Calculated properties

Within TPSS, Ba2CuH6 (barium copper hydride) (space group I4/mmm) is found to have a computed bandgap of 0.00 eV.
Within EAM (force field), MgTa3Fe8 intermetallic (space group R3m) is found to have a Hill-averaged shear modulus GH of 89.73 GPa, a modulus of elasticity (Hill average) of 234.3 GPa, an elastic tensor component C11 of 323.4 GPa, an elastic tensor component C12 of 142.0 GPa, an elastic tensor component C13 of 135.7 GPa and an elastic tensor component C33 of 332.8 GPa.
Within DFT (PBEsol), Li3Au8 intermetallic (space group C2/m) is found to have a density of states within about 0.4 eV of the Fermi energy of 0.258 states/eV per atom.
SrNiH6 (strontium nickel hydride) (space group R-3m) was studied in DSH, where its absorption edge at α = 10 μm⁻¹ equals 4.367 eV, its reflectance at 589 nm equals 13.38 %, its optical constant n at 589 nm equals 2.153, its 589 nm extinction coefficient equals 0.000, its optical constant n at 193 nm equals 1.702 and its 193 nm extinction coefficient equals 1.458.
Within r²SCAN+D3(BJ), C18H10Te4 (space group P-1) (P = 4.5 GPa) is found to have a unit cell dimension a of 6.422 Å, a c lattice constant of 8.114 Å, a crystallographic density Dx of 3.580 g/cc, a nearest-neighbor distance averaged over all atoms of 1.281 Å, a shortest H–X distance (X in the first shell) of 1.075 Å and a d_max from H to its first coordination shell of 1.088 Å.
VW2Se4Te2 (space group P3m1) (keeping the TaW2Se4Te2 lattice) was studied in HSE06 hybrid DFT, where its maximum site-projected spin moment equals 1.312 Bohr magnetons.
LaYMnRh2 intermetallic (space group Imm2) was studied in optPBE-vdW (remark: doubtful: it includes the strain energy of another functional's geometry), where its E − E(Pmmm ordering) equals -2.726 meV per atom.
L21 FeCo2In was studied in HSE06 hybrid DFT, where its density of states within about 0.2 eV of the Fermi energy equals 0.475 states/eV per atom, its spin polarization near EF equals -53.10 %, its Hill-averaged shear modulus GH equals 68.81 GPa, its modulus of elasticity (Hill average) equals 170.8 GPa, its elastic tensor component C11 equals 171.0 GPa and its elastic tensor component C12 equals 79.20 GPa.
Within HSE06 hybrid DFT, Sr2Mn4SnSi3 (strontium manganese tin silicide) (space group Amm2) is found to have a density of states within about 0.2 eV of the Fermi energy of 0.307 states/eV per atom, a spin polarization near EF of 17.24 % and a maximum site-projected spin moment of 3.803 Bohr magnetons.
Within BEEF-vdW, HfTi2Fe3Ir3Ga3 (space group Imm2) (remark: doubtful: it includes the strain energy of another functional's geometry) is found to have a formation energy per atom of -0.59 eV/atom.
Ag2MnSiS4 (space group I-42m) (120-degree spiral spin configuration) was studied in HSE06 hybrid DFT, where its net spin moment equals 0.02 μ_B/atom.
Within DFT (PBEsol), InBiSb2O8 (space group I-4) is found to have an electron effective mass of 1.24 mₑ.
Within r²SCAN+D3(BJ), C9H7P3 (space group P-1) (remark: doubtful: the cell isn't fully relaxed) is found to have a hole effective mass (harmonic mean over directions) of 2.047 mₑ.
MoTa2W5 intermetallic (space group Pm) was studied in MACE-MPA-0 (machine-learned potential), where its Hill-averaged shear modulus GH equals 126.6 GPa, its modulus of elasticity (Hill average) equals 337.1 GPa, its Hill-averaged Poisson ratio equals 0.331, its longitudinal acoustic velocity (polycrystalline average) equals 5.378 km s⁻¹, its transverse sound velocity vt of the polycrystalline aggregate equals 2.703 km s⁻¹ and its Debye temperature derived from elastic moduli equals 354.6 K.
Rh3Ni3Ru2Al8 intermetallic (space group P4/mmm) (biaxially strained by +1% in the (001) plane) was studied in SevenNet-0 (machine-learned potential), where its total energy per atom referenced to zero strain equals 1.070 meV per atom and its average of the two in-plane principal stresses (tension taken as positive) equals 1.254 GPa.
Within r²SCAN+D3(BJ), C4H10N2Se4 (space group P21/c) is found to have a formation energy per atom of -0.05 eV/atom.
Mg3Zn3Se5Te (space group P3m1) was studied in PET-OMat-S+D3(BJ) (machine-learned potential), where its frequency of the lowest Γ-point optical mode (negative values denote imaginary frequencies) equals 23.40 cm⁻¹.
Within HSE06 hybrid DFT, PbSnS2 (lead tin sulfide) (space group Amm2) (biaxially strained by +1% in the (001) plane) is found to have a computed Eg^dir of 1.343 eV.
Pb3In2O5Se (space group P4/mmm) was studied in r2SCAN meta-GGA (remark: without LO-TO splitting), where its ω_max(Γ) equals 678 cm⁻¹.
Cr3Co (space group Pm-3n) was studied in rSCAN (remark: doubtful: it includes the strain energy of another functional's geometry), where its formation energy per atom equals 0.28 eV/atom.
Within PET-MAD-S 1.6+D3(BJ) (machine-learned potential), Ca2AuO2I (space group R-3m) (-0.75% biaxial strain in the (10-10) plane) is found to have a total energy per atom referenced to zero strain of 0.835 meV per atom and an average of the two in-plane principal stresses (tension taken as positive) of -0.839 GPa.
Within HSE06 hybrid DFT, alpha2-trititanium aluminide is found to have an average volume per atom of 16.4 Å³/atom. In experiments on it, the volume is 16.72 Å³/atom (300 K, diffraction).
Within DFT-LDA, C10H6N2O4 (space group P-1) is found to have an average volume per atom of 9.1 Å³/atom. In experiments on it, the volume is 10.78 Å³/atom (diffraction).
Within DFT-LDA, Hf2IrSi2 (hafnium iridium silicide) (space group P4/mbm) is found to have a computed bandgap of 0.00 eV.
Sc4Ir2Tl intermetallic (space group R-3m) was studied in PET-OMAD-S (machine-learned potential), where its frequency of the lowest Γ-point optical mode (negative values denote imaginary frequencies) equals 79.60 cm⁻¹.
La2CdO4 (lanthanum cadmium oxide) (space group Cmce) was studied in WC, where its computed bandgap equals 1.78 eV.
BaV2HfO6 (barium vanadium hafnium oxide) (space group P4/mmm) was studied in SevenNet-l3i5 (machine-learned potential), where its frequency of the lowest Γ-point optical mode (negative values denote imaginary frequencies) equals -228.1 cm⁻¹.
ScNi4As2 (scandium nickel arsenide) (space group P42/mnm) was studied in DFT (PBEsol), where its formation energy per atom equals -0.64 eV/atom.
V8Au intermetallic (space group I4/mmm) (uniaxial strain ∥ [001]: +2%) was studied in DFT (PBEsol), where its average volume per atom equals 13.5 Å³/atom.
Co3Al2Se6 (space group R3) (spins parallel) was studied in HSE06 hybrid DFT, where its maximum site-projected spin moment equals 2.502 Bohr magnetons.
Within rev-vdW-DF2, NbInF3 (niobium indium fluoride) (space group Pm-3m) (remark: doubtful: it includes the strain energy of another functional's geometry) is found to have a formation energy per atom of -1.75 eV/atom.
Within r2SCAN meta-GGA, Zn5S3Se2 (space group Cm) is found to have a hole effective mass (harmonic mean over directions) of 0.381 mₑ.